DFT results

compound  symmetry  case  theory  remark  result  expt.
orthorhombic PdSi2Zr2  #71  +2% uniaxial strain along [010]  DFT-r2SCAN  -  cell parameter a 3.781 angstrom; lattice parameter b 5.515 angstrom; lattice parameter c 8.222 angstrom; ρ 6.683 g/cm^3; mean nearest-neighbour (NN) spacing 2.567 angstrom; shortest Pd nearest-neighbour distance 2.452 angstrom  -
rhombohedral BrCl2Rb  #166  +2% biaxial strain in the (0001) plane  DFT-HSE06  -  cell parameter a 6.299 angstrom; lattice parameter c 11.62 angstrom; ρ 2.948 g/cm^3; mean nearest-neighbour (NN) spacing 2.643 angstrom; shortest Br nearest-neighbour distance 2.381 angstrom; longest Br bond length in the first coordination shell 2.381 angstrom  -
Zr3Ge4  Cmcm  +1% biaxial strain in the (100) plane  DFT-r2SCAN  -  cell parameter a 3.743 angstrom; lattice parameter b 10.16 angstrom; lattice parameter c 14.00 angstrom; ρ 7.037 g/cm^3; mean nearest-neighbour (NN) spacing 2.724 angstrom; shortest Ge nearest-neighbour distance 2.662 angstrom  -
orthorhombic Au5Mn3  #65  at 6 GPa  DFT-r2SCAN  -  cell parameter a 7.140 angstrom; lattice parameter c 4.267 angstrom; ρ 14.76 g/cm^3; mean nearest-neighbour (NN) spacing 2.725 angstrom; mean distance between the manganese site and the 12 closest atoms 2.859 angstrom  -
monoclinic HfTe8Ti2Zr  #10  -1.5% uniaxial strain along [100]  r2SCAN+D3(BJ)  -  cell parameter a 6.624 angstrom; lattice parameter b 3.897 angstrom; lattice parameter c 26.48 angstrom; ρ 6.735 g/cm^3; mean nearest-neighbour (NN) spacing 2.797 angstrom; shortest Zr nearest-neighbour distance 2.856 angstrom  -
trigonal CuNi2Sc3  #164  -1.6% biaxial strain in the (0001) plane  DFT-r2SCAN  -  cell parameter a 4.418 angstrom; lattice parameter c 11.18 angstrom; ρ 5.551 g/cm^3; mean nearest-neighbour (NN) spacing 2.709 angstrom; shortest Cu nearest-neighbour distance 2.712 angstrom; longest Cu bond length in the first coordination shell 2.833 angstrom  -
orthorhombic AsBi2In6Ti15  #69  -  DFT-r2SCAN  -  cell parameter a 5.902 angstrom; lattice parameter b 16.81 angstrom; lattice parameter c 17.69 angstrom; ρ 7.187 g/cm^3; mean nearest-neighbour (NN) spacing 2.875 angstrom  -
orthorhombic CdMnPdTi  #47  +1.5% biaxial strain in the (010) plane  DFT-PBEsol  doubtful  cell parameter a 3.609 angstrom; lattice parameter b 3.954 angstrom; lattice parameter c 4.299 angstrom; ρ 8.703 g/cm^3; mean nearest-neighbour (NN) spacing 2.677 angstrom; shortest Ti nearest-neighbour distance 2.677 angstrom  -
triclinic AuBr3ClFe  #1  -  HSE06+D3  -  cell parameter a 5.743 angstrom; lattice parameter b 6.207 angstrom; lattice parameter c 7.017 angstrom; ρ 4.339 g/cm^3; mean nearest-neighbour (NN) spacing 2.312 angstrom  -
Yb2O2Se  P-3m1  at 3 GPa  DFT-HSE06  -  cell parameter a 3.705 angstrom; lattice parameter c 6.621 angstrom; ρ 9.641 g/cm^3; mean nearest-neighbour (NN) spacing 2.343 angstrom; mean distance between the selenium site and the 6 closest atoms 2.883 angstrom  Yb2O2Se (P-3m1) at ambient pressure: a = 3.754 Å (single crystal, 100 K, single-crystal X-ray diffraction)
orthorhombic Co3HgZn2Zr3  #38  Amm2 order with 33% unlike pairs  DFT-r2SCAN  -  cell parameter a 3.339 angstrom; lattice parameter b 12.33 angstrom; lattice parameter c 7.012 angstrom; ρ 8.995 g/cm^3; mean nearest-neighbour (NN) spacing 2.542 angstrom  -
orthorhombic Ge2HfNi  #31  +3% biaxial strain in the (100) plane  DFT-r2SCAN  -  cell parameter a 3.804 angstrom; lattice parameter b 6.251 angstrom; lattice parameter c 5.602 angstrom; ρ 9.536 g/cm^3; mean nearest-neighbour (NN) spacing 2.461 angstrom; shortest Ge nearest-neighbour distance 2.361 angstrom  -
rhombohedral Fe3Si2  #166  -  DFT-PBEsol  -  cell parameter a 4.835 angstrom; lattice parameter c 17.93 angstrom; ρ 6.142 g/cm^3; mean nearest-neighbour (NN) spacing 2.371 angstrom  -
cubic MnS4Y2  #227  -  DFT-PBEsol  -  cell parameter a 10.93 angstrom; ρ 3.676 g/cm^3; mean nearest-neighbour (NN) spacing 2.492 angstrom; shortest S nearest-neighbour distance 2.405 angstrom; longest S bond length in the first coordination shell 2.709 angstrom  MnS4Y2 (orthorhombic, Cmcm): density = 3.94 g/cm³
Y2CoIr2Rh  C2/m  -  DFT-r2SCAN  -  cell parameter a 8.789 angstrom; lattice parameter b 5.334 angstrom; lattice parameter c 5.163 angstrom; ρ 11.81 g/cm^3; mean nearest-neighbour (NN) spacing 2.710 angstrom; conventional unit cell angle β 122.7 deg  -
trigonal BaSn2Te3  #164  -1.2% uniaxial strain along [0001]  DFT-HSE06  -  cell parameter a 4.667 angstrom; lattice parameter c 22.77 angstrom; ρ 5.856 g/cm^3; mean nearest-neighbour (NN) spacing 3.261 angstrom; shortest Te nearest-neighbour distance 3.216 angstrom; longest Te bond length in the first coordination shell 3.451 angstrom  -
6R-TaS2  R3m  -2.4% uniaxial strain along [1-100]  r2SCAN+D3(BJ)  -  cell parameter a 3.288 angstrom; lattice parameter c 35.82 angstrom; ρ 7.171 g/cm^3; mean nearest-neighbour (NN) spacing 2.446 angstrom; shortest Ta nearest-neighbour distance 2.445 angstrom; longest Ta bond length in the first coordination shell 2.472 angstrom  unstrained TaS2 (hR6, R3m): a = 3.335, c = 35.85 Å (hexagonal cell); unstrained TaS2 (hexagonal, P63/mmc): density = 6.86 g/cm³
cubic Cu4InPd  #216  -  DFT-r2SCAN  -  cell parameter a 6.876 angstrom; ρ 9.714 g/cm^3; mean nearest-neighbour (NN) spacing 2.567 angstrom  -
rhombohedral Ni2Np  #166  -  DFT-PBEsol  -  cell parameter a 4.867 angstrom; lattice parameter c 12.12 angstrom; ρ 14.20 g/cm^3; mean nearest-neighbour (NN) spacing 2.568 angstrom  -
In8Ge3  C2/m  -  DFT-r2SCAN  doubtful: the k-mesh, or the interpolation on it, may be too coarse  cell parameter a 9.972 angstrom; lattice parameter b 4.759 angstrom; lattice parameter c 11.68 angstrom; conventional unit cell angle β 105.0 deg  -
K2LiAg3V2O8  P-4  -1% biaxial strain in the (001) plane  DFT-r2SCAN  -  cell parameter a 5.585 angstrom; lattice parameter c 7.514 angstrom; ρ 4.524 g/cm^3; mean nearest-neighbour (NN) spacing 1.978 angstrom; shortest Ag nearest-neighbour distance 2.261 angstrom; longest Ag bond length in the first coordination shell 2.326 angstrom  -
orthorhombic IrMnNiV  #47  -  DFT-PBEsol  doubtful  cell parameter a 3.579 angstrom; lattice parameter b 3.656 angstrom; lattice parameter c 3.673 angstrom; ρ 12.32 g/cm^3; mean nearest-neighbour (NN) spacing 2.558 angstrom  -
monoclinic CCl3F3Si  #12  -  r2SCAN+D3(BJ)  -  cell parameter a 11.70 angstrom; lattice parameter b 9.228 angstrom; lattice parameter c 6.142 angstrom; ρ 2.041 g/cm^3; mean nearest-neighbour (NN) spacing 1.670 angstrom; conventional unit cell angle β 92.94 deg  a = 11.644, b = 9.383, c = 6.227 Å (single crystal, single-crystal X-ray diffraction, on the paper's own axes)
orthorhombic Cr2N5Nb2Ta  #44  -  DFT-PBEsol  -  cell parameter a 3.033 angstrom; lattice parameter b 4.247 angstrom; lattice parameter c 15.18 angstrom; ρ 9.185 g/cm^3; mean nearest-neighbour (NN) spacing 2.108 angstrom  -
MgCu2-type Ni2Sc  -  -  DFT-r2SCAN  -  cell parameter a 6.848 angstrom; ρ 6.715 g/cm^3; mean nearest-neighbour (NN) spacing 2.560 angstrom; shortest Sc nearest-neighbour distance 2.839 angstrom; longest Sc bond length in the first coordination shell 2.965 angstrom  a = 6.906 Å (diffraction)
In4Pd6SnPb  C2/m  +1% biaxial strain in the (100) plane  DFT-r2SCAN  -  cell parameter a 13.97 angstrom; lattice parameter b 4.693 angstrom; lattice parameter c 8.259 angstrom; ρ 10.75 g/cm^3; mean nearest-neighbour (NN) spacing 2.789 angstrom; shortest Pd nearest-neighbour distance 2.723 angstrom  -
monoclinic Be2F5K  #5  -1% uniaxial strain along [001]  DFT-HSE06  -  cell parameter a 8.081 angstrom; lattice parameter b 4.508 angstrom; lattice parameter c 6.013 angstrom; ρ 2.311 g/cm^3; mean nearest-neighbour (NN) spacing 1.672 angstrom; shortest F nearest-neighbour distance 1.488 angstrom  -
beta-Ga2Se3  -  -  DFT-r2SCAN  -  cell parameter a 6.720 angstrom; lattice parameter b 11.81 angstrom; lattice parameter c 6.690 angstrom; ρ 4.970 g/cm^3; mean nearest-neighbour (NN) spacing 2.386 angstrom; conventional unit cell angle β 108.6 deg  a = 6.66 Å (diffraction structure determination, on the paper's own axes)
rhombohedral Mn3Ni5  #166  at 2.5 GPa  DFT-PBEsol  -  cell parameter a 2.426 angstrom; lattice parameter c 48.05 angstrom; ρ 9.322 g/cm^3; mean nearest-neighbour (NN) spacing 2.419 angstrom; mean distance between the manganese site and the 12 closest atoms 2.429 angstrom  -
Cd3ZnSSe3  P3m1  +0.75% uniaxial strain along [1-100]  DFT-HSE06  -  cell parameter a 4.230 angstrom; lattice parameter c 13.89 angstrom; ρ 5.212 g/cm^3; mean nearest-neighbour (NN) spacing 2.561 angstrom; shortest Cd nearest-neighbour distance 2.548 angstrom; longest Cd bond length in the first coordination shell 2.649 angstrom  -
orthorhombic CoFe5  #38  -  DFT-PBEsol  doubtful  cell parameter a 3.866 angstrom; lattice parameter b 2.422 angstrom; lattice parameter c 12.68 angstrom; ρ 9.459 g/cm^3; mean nearest-neighbour (NN) spacing 2.384 angstrom; shortest Co nearest-neighbour distance 2.389 angstrom  -
chalcopyrite As2SnZn  #122  +1.6% uniaxial strain along [110]  DFT-HSE06  -  cell parameter a 5.927 angstrom; lattice parameter c 11.69 angstrom; ρ 5.401 g/cm^3; mean nearest-neighbour (NN) spacing 2.518 angstrom; shortest Zn nearest-neighbour distance 2.485 angstrom; longest Zn bond length in the first coordination shell 2.499 angstrom  unstrained As2SnZn (chalcopyrite, I-42d): density = 5.53 g/cm³ (pycnometric); unstrained As2SnZn (tetragonal, I-42d): a = 5.852, c = 11.705 Å